FePb3Zr5 (P63/mcm) was studied in r²SCAN, where its Curie temperature equals 280 K, its mean field temperature equals 530 K, its Curie Weiss temperature equals 530 K and its magnon bandwidth equals 215 meV. Ge2Mn3V2 (R3m) was studied in r²SCAN, where its interband ε2 (3 eV) equals 15 and its interband ε2 (5 eV) equals 11. Within r²SCAN, BiIn2Ni8 (P4/mmm) is found to have a nearest neighbours (Ni–In) of 2.59 Å, a nearest neighbours (Ni–Ni) of 2.60 Å and a nearest neighbours (Ni–Bi) of 2.63 Å. Within r²SCAN, Ag2La8Ru (C2/m) is found to have an absorption of a small sphere in water (400 to 700 nm) of 19 μm²/μm³ and an absorption of a small sphere in water (700 to 1350 nm) of 4.4 μm²/μm³. Within r²SCAN, Al5CoMg (P4/mmm) is found to have a nearest neighbours (Co–Al) of 2.43 Å, a nearest neighbours (Al–Al) of 2.58 Å and a nearest neighbours (Mg–Al) of 2.87 Å. Within r²SCAN shifted to the HSE06 gap with spin–orbit coupling, O7P2PbTl2 (R32) is found to have an onset of direct absorption at 1 per μm of 4.03 eV, a computed onset above band gap of 0.67 eV, an onset of direct absorption at 10 per μm of 4.43 eV, a direct absorption at 589 nm of 0.00 per μm and an efficiency of an ideal solar cell 0.5 μm thick by direct absorption of 0.0 %. YMgInS4 (Imma) was studied in r²SCAN with spin–orbit coupling, where its valence split off energy equals 0.088 eV, its valence spin splitting equals 0.00 meV, its valence spin splitting coefficient α equals 0.00 eV Å, its conduction spin splitting equals 0.00 meV and its conduction spin splitting coefficient α equals 0.00 eV Å. Ag6AuBi (P-6m2) was studied in r²SCAN, where its absorption of a small sphere in water (400 to 700 nm) equals 18 μm²/μm³ and its absorption of a small sphere in water (700 to 1350 nm) equals 3.1 μm²/μm³. La2S2Se (Immm) was studied in r²SCAN+rVV10, where its hole mass (along b) equals 0.33 m_e, its hole mass (along a) equals 2.8 m_e and its hole mass (along c) equals 3.7 m_e. Within r²SCAN, Ag2BaMg (R-3m) is found to have a nearest neighbours (Mg–Ag) of 2.83 Å and a nearest neighbours (Ba–Ag) of 3.34 Å. Mg2S4Sn (P4122) was studied in r²SCAN, where its hole mass (in the ab plane) equals 1.6 m_e and its hole mass (along c) equals 1.5 m_e. Cl9Mn2PdTl3 (P-3m1) was studied in r²SCAN+U+rVV10, where its band centre from the valence band top (filled shells, Pd 4d) equals -1.92 eV, its electrons per atom (filled shells, Cl 3p) equals 5.5 and its band centre from the valence band top (filled shells, Cl 3p) equals -2.38 eV. MgO40Ti23 (Cm) was studied in r²SCAN+U, where its net moment equals 0.00 μB per atom. Cl5KRb2Zn (I4/mcm) was studied in r²SCAN+rVV10, where its mean Bader basin volume (Rb) equals 26.0 Å³, its mean Bader basin volume (K) equals 23.8 Å³, its mean Bader basin volume (Zn) equals 12.2 Å³ and its mean Bader basin volume (Cl) equals 34.0 Å³. Within r²SCAN+rVV10, Ba8As4OF2 (I4/mmm) is found to have a bulk over shear modulus of 3.64, a longitudinal sound speed of 3.42 km/s, a transverse sound speed of 1.53 km/s, a mean sound speed of 1.73 km/s, a Debye temperature of 164 K and a minimum lattice thermal conductivity of 0.37 W/(m K). BiRh2O5 (Pnma) was studied in r²SCAN, where its volume equals 11.5 Å³ per atom. Within HSE, Hg2OCl (C2/c) is found to have a computed band gap of 2.78 eV. Within r²SCAN, NbIr (P21/m) is found to have a resistivity times mean free path along worst axis of 18.3 ×10⁻¹⁶ Ω m². As2Pd8Sb (C2/m) was studied in r²SCAN, where its unscreened plasma energy of free electrons equals 4.29 eV, its least unscreened plasma energy over polarisations equals 3.43 eV, its lowest plasmon equals 16.65 eV, its plasmonic quality −ε1/ε2 at 633 nm equals 0.15, its sunlight absorbed by an opaque piece equals 42 % and its daylight through a 10 nm film equals 30 %. Within r²SCAN, InMgSc2 (Pmmm) is found to have a field gradient Vzz (Sc) of 0.91 ×10²¹ V/m², a field gradient's asymmetry (Sc) of 0.18, a quadrupole coupling size (Sc) of 4.85 MHz, a highest NQR line (Sc) of 1.03 MHz, a field gradient Vzz (Mg) of 0.73 ×10²¹ V/m² and a field gradient's asymmetry (Mg) of 0.47. Within r²SCAN, AgCa6In2 (P42/mnm) is found to have a plasma frequency of 1.76 eV, a rms Fermi velocity of 3.52 ×10⁵ m/s, a resistivity times mean free path of 58.7 ×10⁻¹⁶ Ω m², a lowest plasma frequency of 1.37 eV, a highest plasma frequency of 1.92 eV and a resistivity times mean free path along best axis of 51.9 ×10⁻¹⁶ Ω m². ZrAs2O7 (P21/c) was studied in r²SCAN, where its electron mass (along a) equals 0.81 m_e, its electron mass (along b) equals 0.92 m_e and its electron mass (normal to the ab plane) equals 1.8 m_e. Ti5Ge (P-62m) was studied in r²SCAN, where its energy of formation equals -0.23 eV per atom. Cr2NiS4 (Fd-3m) was studied in r²SCAN, where its electrons per atom (filled shells, Ni 3d) equals 8.6, its band centre from the Fermi level (filled shells, Ni 3d) equals -2.29 eV, its electrons per atom (filled shells, Cr 3d) equals 4.7, its band centre from the Fermi level (filled shells, Cr 3d) equals -2.46 eV, its electrons per atom (filled shells, S 3p) equals 4.7 and its band centre from the Fermi level (filled shells, S 3p) equals -3.65 eV. Within r²SCAN, B2Co5Mn2Sn (P4/mbm) is found to have a states at Fermi level with spin-orbit coupling of 0.50 per eV per atom. Co4Rh (I4/m) was studied in r²SCAN, where its permittivity at 633 nm (ε1) equals -7.4 and its permittivity at 633 nm (ε2) equals 24. Au4SiBi (Cmcm) was studied in r²SCAN, where its mean Bader basin volume (Au) equals 22.4 Å³, its mean Bader basin volume (Si) equals 11.9 Å³ and its mean Bader basin volume (Bi) equals 24.9 Å³. PSc2Sn (Cmcm) was studied in r²SCAN, where its colour CIELAB (L*) equals 73, its colour CIELAB (a*) equals -2, its colour CIELAB (b*) equals 3 and its colour CIELAB (C*) equals 3. CaLaAl2 (Amm2) was studied in r²SCAN, where its permittivity at 633 nm (ε1) equals -0.59 and its permittivity at 633 nm (ε2) equals 16. Within r²SCAN, dichromium trisulfide (R-3c) is found to have a computed least direct gap of 1.01 eV. As measured, Cr2S3 (R-3) has a band gap of 0.98 eV (powder, UV-Vis absorption). Within r²SCAN, SrAg5Sn7 (Imm2) is found to have an electrons per atom (filled shells, Ag 4d) of 9.8, a band centre from the Fermi level (filled shells, Ag 4d) of -5.22 eV, an electrons per atom (filled shells, Sn 5s) of 1.7, a band centre from the Fermi level (filled shells, Sn 5s) of -7.05 eV, an electrons per atom (filled shells, Sn 5p) of 2.7 and a band centre from the Fermi level (filled shells, Sn 5p) of -3.18 eV. Within r²SCAN, ordered Ti3In0.5Ga0.5 (P-6m2) is found to have an absorption of a small sphere in water (400 to 700 nm) of 15 μm²/μm³ and an absorption of a small sphere in water (700 to 1350 nm) of 5.3 μm²/μm³.